Calculated properties

formula  space group  system  theory  remark  result  observed
Sr2MgB2O6  C2/m  -  DFT-PBEsol  -  a 9.013 Å; b-axis length 5.135 Å; unit-cell parameter c 6.072 Å; crystal density 4.278 g/cm3; avg. NN distance rNN 1.660 Å; β (conventional cell) 118.8 °  a = 9.046, b = 5.158, c = 6.103 Å (single crystal, 113 K, single-crystal X-ray diffraction, on the paper's own axes)
ordered Mg₀.₅Zn₀.₅O  P-4m2  -  DFT-PBE  -  a 3.284 Å; unit-cell parameter c 4.550 Å; crystal density 4.117 g/cm3; avg. NN distance rNN 1.991 Å; distance from magnesium to the closest atom in its first coordination shell 1.985 Å; longest center-to-vertex distance in the Mg coordination polyhedron 1.985 Å  -
SnZr₄Hf₃  Pmm2  +4.5% uniaxial strain along [001]  DFT-PBE  -  a 3.180 Å; b-axis length 10.09 Å; unit-cell parameter c 5.786 Å; crystal density 9.117 g/cm3; avg. NN distance rNN 3.124 Å; distance from hafnium to the closest atom in its first coordination shell 3.116 Å  -
PbMgLi₂  Fm-3m  -  DFT-PBEsol  -  a 6.739 Å; crystal density 5.327 g/cm3; avg. NN distance rNN 2.918 Å  a = 6.822 Å (diffraction)
Mo₃WNb  Fmm2  +2% biaxial strain in the (001) plane  DFT-PBEsol  -  a 3.221 Å; b-axis length 4.561 Å; unit-cell parameter c 21.94 Å; crystal density 11.63 g/cm3; avg. NN distance rNN 2.704 Å; distance from molybdenum to the closest atom in its first coordination shell 2.686 Å  -
ordered Zr₀.₅Ti₀.₅Si₂  F222  +1.6% biaxial strain in the (001) plane  DFT-PBE  -  a 5.047 Å; b-axis length 8.628 Å; unit-cell parameter c 8.766 Å; crystal density 4.375 g/cm3; avg. NN distance rNN 2.612 Å; distance from silicon to the closest atom in its first coordination shell 2.592 Å  -
Sc₂GeSiO₇  Cm  at 4 GPa  DFT-PBE  -  a 6.502 Å; b-axis length 8.605 Å; unit-cell parameter c 4.824 Å; crystal density 3.811 g/cm3; avg. NN distance rNN 1.755 Å; distance from oxygen to the closest atom in its first coordination shell 1.610 Å  -
NdGa  Cmcm  -  DFT-PBE  -  a 4.542 Å; b-axis length 11.32 Å; unit-cell parameter c 4.189 Å; crystal density 6.601 g/cm3; avg. NN distance rNN 2.911 Å; distance from gallium to the closest atom in its first coordination shell 2.632 Å  a = 4.435, b = 11.23, c = 4.182 Å (diffraction, on the paper's own axes)
ordered Ta₀.₂₅Nb₀.₇₅S₂  P2/m  -1% biaxial strain in the (001) plane  PBE+D3(BJ)  -  a 5.697 Å; b-axis length 3.292 Å; unit-cell parameter c 12.07 Å; crystal density 5.320 g/cm3; avg. NN distance rNN 2.459 Å; distance from sulfur to the closest atom in its first coordination shell 2.454 Å  -
WMoSTe3  P3m1  +2.4% biaxial strain in the (0001) plane  rev-vdW-DF2  -  a 3.523 Å; unit-cell parameter c 13.44 Å; crystal density 7.986 g/cm3; avg. NN distance rNN 2.651 Å; distance from molybdenum to the closest atom in its first coordination shell 2.479 Å; longest center-to-vertex distance in the Mo coordination polyhedron 2.748 Å  -
ordered Hg₀.₇₅Zn₀.₂₅Se₀.₅Te₀.₂₅S₀.₂₅  Pm  -2% biaxial strain in the (001) plane  DFT-PBEsol  -  a 7.252 Å; b-axis length 4.190 Å; unit-cell parameter c 7.540 Å; crystal density 7.543 g/cm3; avg. NN distance rNN 2.527 Å; distance from tellurium to the closest atom in its first coordination shell 2.726 Å  -
ordered Sc₀.₅In₀.₂₅Al₀.₂₅N  P2/m  +1.5% uniaxial strain along [001]  DFT-PBE  -  a 5.418 Å; b-axis length 3.174 Å; unit-cell parameter c 5.602 Å; crystal density 5.288 g/cm3; avg. NN distance rNN 2.210 Å; distance from scandium to the closest atom in its first coordination shell 2.201 Å  -
MoNb₃O₆  R3  -  DFT-PBEsol  -  a 4.851 Å; unit-cell parameter c 16.33 Å; crystal density 7.043 g/cm3; avg. NN distance rNN 2.082 Å  -
In3Ga2AlAs6  C222  -  DFT-PBEsol  -  a 5.864 Å; b-axis length 17.57 Å; unit-cell parameter c 5.896 Å; crystal density 5.249 g/cm3; avg. NN distance rNN 2.510 Å  -
B₄NP₂As  Amm2  at 12 GPa  DFT-PBEsol  -  a 3.041 Å; b-axis length 6.118 Å; unit-cell parameter c 8.601 Å; crystal density 4.028 g/cm3; avg. NN distance rNN 1.757 Å; distance from arsenic to the closest atom in its first coordination shell 1.906 Å  -
Ni₃V₄KO₁₂  R-3  -  PBE+U  -  a 10.45 Å; unit-cell parameter c 6.523 Å  -
AsPN₂Cl₄  Cm  +4.5% uniaxial strain along [010]  PBE+D3(BJ)  -  a 6.690 Å; b-axis length 12.01 Å; unit-cell parameter c 4.954 Å; crystal density 2.300 g/cm3; avg. NN distance rNN 1.861 Å; distance from arsenic to the closest atom in its first coordination shell 1.743 Å  -
ordered Ga₀.₈Al₀.₂P₀.₂As₀.₈  Cm  +0.75% biaxial strain in the (001) plane  DFT-PBEsol  -  a 13.27 Å; b-axis length 4.003 Å; unit-cell parameter c 9.725 Å; crystal density 4.726 g/cm3; avg. NN distance rNN 2.421 Å; distance from aluminum to the closest atom in its first coordination shell 2.451 Å  -
ordered In₀.₅Ga₀.₅As₀.₅P₀.₅  Cm  -1% biaxial strain in the (010) plane  DFT-PBEsol  -  a 13.43 Å; b-axis length 4.104 Å; unit-cell parameter c 6.990 Å; crystal density 5.086 g/cm3; avg. NN distance rNN 2.426 Å; distance from gallium to the closest atom in its first coordination shell 2.343 Å  -
VCrBiO₆  P4₂nm  -  PBE+U  -  a 4.715 Å; unit-cell parameter c 9.483 Å  -
SnS₂  -  2D sheet  DFT-PBEsol  -  a 3.644 Å; avg. NN distance rNN 2.570 Å; thickness d from the bottommost to the topmost atom 2.950 Å; distance from tin to the closest atom in its first coordination shell 2.570 Å; longest center-to-vertex distance in the Sn coordination polyhedron 2.570 Å  -
Zr₃CN  R-3  +0.8% uniaxial strain along [0001]  DFT (r2SCAN)  -  a 5.686 Å; unit-cell parameter c 16.10 Å; crystal density 6.623 g/cm3; avg. NN distance rNN 2.294 Å; distance from nitrogen to the closest atom in its first coordination shell 2.293 Å; longest center-to-vertex distance in the N coordination polyhedron 2.328 Å  -
ordered SrHf₀.₅Ti₀.₅O₃  I4/m  -1.5% biaxial strain in the (001) plane  DFT-PBEsol  -  a 5.516 Å; unit-cell parameter c 8.121 Å; crystal density 6.687 g/cm3; avg. NN distance rNN 2.083 Å; distance from titanium to the closest atom in its first coordination shell 1.934 Å; longest center-to-vertex distance in the Ti coordination polyhedron 1.990 Å  -
AlGa₂N₃  P3m1  -  DFT-PBEsol  -  a 3.158 Å; unit-cell parameter c 15.37 Å; crystal density 5.215 g/cm3; avg. NN distance rNN 1.920 Å; distance from aluminum to the closest atom in its first coordination shell 1.896 Å; longest center-to-vertex distance in the Al coordination polyhedron 1.914 Å  -
InF₂  -  2D sheet  DFT-PBE  doubtful  a 3.688 Å  -
ordered Rb₀.₅Li₀.₅TaO₃  R32  -  DFT-PBEsol  -  a 5.570 Å; unit-cell parameter c 13.82 Å; crystal density 7.385 g/cm3; avg. NN distance rNN 2.106 Å  -
NaLaZr2O6  Imm2  +1% uniaxial strain along [010]  DFT-PBEsol  -  a 5.777 Å; b-axis length 8.140 Å; unit-cell parameter c 5.715 Å; crystal density 5.441 g/cm3; avg. NN distance rNN 2.143 Å; distance from zirconium to the closest atom in its first coordination shell 2.073 Å  -
Nb₂Zr₂HfN₅  R3m  -0.8% biaxial strain in the (0001) plane  DFT (r2SCAN)  -  a 3.161 Å; unit-cell parameter c 39.26 Å; crystal density 9.048 g/cm3; avg. NN distance rNN 2.232 Å; (0001) out-of-plane strain 0.767 %  -
Nb₂ScYO₈  P1  -1% uniaxial strain along [010]  DFT-PBE  -  a 5.162 Å; b-axis length 5.099 Å; unit-cell parameter c 5.384 Å; crystal density 5.301 g/cm3; avg. NN distance rNN 2.014 Å; distance from yttrium to the closest atom in its first coordination shell 2.194 Å  -
AlGaS₃  Imma  -  DFT-PBEsol  -  a 6.543 Å; b-axis length 9.487 Å; unit-cell parameter c 5.787 Å; crystal density 3.567 g/cm3; avg. NN distance rNN 2.308 Å  -
ordered In₀.₇₅Al₀.₂₅N  Cm  +0.75% biaxial strain in the (001) plane  DFT (r2SCAN)  -  a 12.70 Å; b-axis length 3.449 Å; unit-cell parameter c 5.936 Å; crystal density 6.197 g/cm3; avg. NN distance rNN 2.026 Å; distance from nitrogen to the closest atom in its first coordination shell 1.915 Å  -
SnZrSe₄  P2/m  -3% biaxial strain in the (100) plane  PBE+D3(BJ)  -  a 6.177 Å; b-axis length 3.657 Å; unit-cell parameter c 6.509 Å; crystal density 5.940 g/cm3; avg. NN distance rNN 2.682 Å; distance from selenium to the closest atom in its first coordination shell 2.673 Å  -